Simulation summary

formula; symmetry; system; theory; remark; ω_max(Γ) [1/cm]; lab value
cubic SrF₂; -; (001) in-plane biaxial strain of -1.6%; PET-OMat-S (machine-learned potential); without LO-TO splitting; 287; unstrained SrF2 (fluorite, Fm-3m): highest zone-centre phonon 383 cm⁻¹ (300 K)
CsCl-type ZrRu; -; (001) in-plane biaxial strain of +1.5%; WC; without LO-TO splitting; 183; -
alpha-YC₂; -; -; LDA; without LO-TO splitting; 1689; -
CrB-type NiB; -; (001) in-plane biaxial strain of +1%; r2SCAN; without LO-TO splitting; 801; -
Cs2AgSbCl6 double perovskite; Fm-3m; -; PBEsol; without LO-TO splitting; 269; highest zone-centre phonon 288 cm⁻¹ (powder, Raman)
NbMo5Pt2; P-4m2; -; PET-OMat-S (machine-learned potential); without LO-TO splitting; 297; -
Al4PAs3; R3m; -; PBEsol; without LO-TO splitting; 431; -
TiAgGa2; P-6m2; -; PET-OMat-S (machine-learned potential); without LO-TO splitting; 273; -
omega-Ti; -; -; EAM (force field); without LO-TO splitting; 285; -
β-Sn; I4₁/amd; (001) in-plane biaxial strain of -0.8%; PET-OMAD-S (machine-learned potential); without LO-TO splitting; 136; Sn (β-Sn, I41/amd): highest zone-centre phonon 126.6 cm⁻¹ (Γ5 mode, zero-pressure value of fit to pressure data, Raman spectroscopy)
LiPtGa₂; Fm3̄m; -; LDA; without LO-TO splitting; 350; -
TaMo3N4; P-6m2; -; MACE-MPA-0 (machine-learned potential); without LO-TO splitting; 595; -
delafossite CuInO₂; -; -; LDA; without LO-TO splitting; 686; highest zone-centre phonon 678 cm⁻¹ (3-layer polytype, powder, Raman)
CaAgTeF; P4/nmm; -; PET-OMAD-S (machine-learned potential); without LO-TO splitting; 262; -
antifluorite K₂PtCl₆; Fm3̄m; -; PBEsol; without LO-TO splitting; 345; highest zone-centre phonon 346 cm⁻¹ (cubic, powder, Raman and INS)
CoCuAl₂; Fm3̄m; -; PET-OMAD-S (machine-learned potential); without LO-TO splitting; 325; -